Computed values

When a free-standing 2D crystal of ZnTe in R-3m, no. 166 (3 layers) is calculated with HSE06+D3, the calculated band gap is 1.80 eV. Experiment gives bulk ZnTe (F-43m) a band gap of 2.2 eV (approximate).

We ran HSE06 hybrid DFT on Ba2PdS in Imma, no. 74 and found that its calculated band gap is 0.53 eV.

When La6InPbGe in P-6, no. 174 is calculated with DFT (PBEsol), the calculated band gap is 0.00 eV.

When Bi in P6_3/mmc, no. 194 is calculated with r2SCAN meta-GGA, the calculated band gap is 0.00 eV. When Bi (phase not stated) is measured, the band gap is 0.8 eV (monolayer, planar honeycomb bonded to SiC(0001), topologically nontrivial gap).

When Hf6GaBi2 in P-62m, no. 189 is calculated with HSE12s, the calculated band gap is 0.00 eV.

When La3Y2ScO6 in C2/m, no. 12 is calculated with HSE06 hybrid DFT, the calculated band gap is 0.00 eV.

We ran sX-LDA on a film, in (100) orientation, of BaZrN2 (about 10 Å thick, with Sr for the outermost Ba) and found that its calculated band gap is 1.67 eV.

When MnBSi in P2_1/m, no. 11 is calculated with DFT-LDA, the calculated band gap is 0.00 eV.

When a free-standing 2D crystal of TaWMoSe6 in Cm, no. 8 (2 layers) is calculated with r2SCAN meta-GGA, the calculated band gap is 0.00 eV.

When SrAlNbO5 in C2/c, no. 15 is calculated with ωB97X, the calculated band gap is 9.93 eV.

When Ca5AuZn4 in P4/mmm is calculated with HSE06 hybrid DFT, the calculated band gap is 0.00 eV.

When HfZrTiS3Se3 in Cm, no. 8 is calculated with LC-ωPBE, the calculated band gap is 5.63 eV.

We ran HSEsol on a film, in (110) orientation, of Ti3WRu2 (about 9 Å thick) and found that its calculated band gap is 0.00 eV.

When the (110) surface of Co5CuGa4 in P4/mmm (4.0 Å film) is calculated with HSE06 hybrid DFT, the calculated band gap is 0.00 eV.

We ran HSE06 hybrid DFT on Ti5CuAl4 in P4/mmm, no. 123 and found that its calculated band gap is 0.00 eV.

When the (110) surface of WIr2Ga in P4/mmm (8.0 Å film) is calculated with r²SCAN+SOC, the calculated band gap is 0.00 eV.

When In2GaAlTe4 (100) in I-42m, no. 121 (8.3 Å film) is calculated with HSE06 hybrid DFT, the calculated band gap is 0.82 eV.

We ran HSE06 hybrid DFT on PtNiGe2 (010) in P2_1/m, no. 11 (7.2 Å film) and found that its calculated band gap is 0.00 eV.

When Cs2RbCrF6 in Fm-3m, no. 225 is calculated with HSE06 hybrid DFT, the calculated band gap is 5.96 eV.

We ran PBEsol+DMFT on a (100) film of CoPt2Ni4 (about 8 Å thick (on the ordered crystal's own axes), with Pd for the outermost Pt) and found that its calculated band gap is 0.00 eV.

We ran r²SCANh on orthorhombic AgGaS2 and found that its calculated band gap is 2.33 eV. Measurements on AgGaS2 (Pna21) find a band gap of 2.7 eV (nanostructure, 295 K, optical absorption).

When In5As2Sb3 (010) in Cm, no. 8 (4.5 Å film) is calculated with HSE12, the calculated band gap is 1.98 eV. Experimentally, bulk InAs0.4Sb0.6 (alloy, F-43m) has an optical gap of 0.1 eV (298 K, approximate composition of gap minimum; may be raised by Moss-Burstein shift, optical absorption).

We ran r²SCAN+SOC on AcCN2F (010) in P2_1/m, no. 11 (12.3 Å film) and found that its calculated band gap is 3.88 eV.

We ran PBEsol+D3 on 4H-PbI2 in P6_3mc, no. 186 and found that its calculated band gap is 2.17 eV. In experiments on PbI2 (P63mc), the band gap is 2.44 eV (nanostructure, 27 nm, band-edge photoluminescence peak wavelength).